Computed values

spinel CuRh$_{2}$S$_{4}$; r²SCAN; electron-phonon resistivity at 300 K: 206.6 μΩ·cm [experimental value: resistivity 1585 μΩ cm (spinel, 298 K)]
Mg$_{2}$PdIn$_{2}$ (P4/mmm, No. 123); r²SCAN; formation energy from the elements: -0.36 eV/atom
NaLuSe$_{2}$ (R$\bar{3}$m, No. 166); phonons at Γ and the response to a field (r2SCAN+rVV10); static dielectric constant ε$_{s}$ (AMSET input): 12.5; ħω_po: 27 meV
K$_{3}$Cd$_{16}$ (P4/nnc, No. 126); r²SCAN; formation energy from the elements: -0.12 eV/atom
LiGaPo$_{2}$ (Pna2$_{1}$, No. 33); r2SCAN+rVV10; formation energy from the elements: -0.48 eV/atom
Na2Mo3As3 (P-6m2); r2SCAN+rVV10; theoretical energy gap: 0.00 eV
KGeSiH (C2/m, No. 12); r²SCAN; theoretical energy gap: 1.34 eV
RbSnF$_{3}$ (Pmmn, No. 59); r2SCAN+rVV10; volume: 20.7 Å^3/atom [experimental value: RbSnF3 (P21/c): volume 20.64 Å³/atom (296 K, diffraction)]
inverse spinel magnesium orthostannate (Imma, No. 74); HSE; magnetic moment per atom: 0.00 Bohr magnetons per atom
BaMgRh2H4 (P4/mmm); r2SCAN+rVV10; formation energy from the elements: -0.42 eV/atom
BaNi9P5 (P63/mmc); r²SCAN; magnetic moment per atom: 0.00 Bohr magnetons per atom
RhIrP (P4$_{2}$/mmc, No. 131); r²SCAN; ρ: 12.83 g/cc; decomposition energy ΔE$_{d}$ (compound minus competing phases): -1 meV/atom; cohesion energy: 5.98 eV/atom; density of states at the Fermi level: 0.27 per eV per atom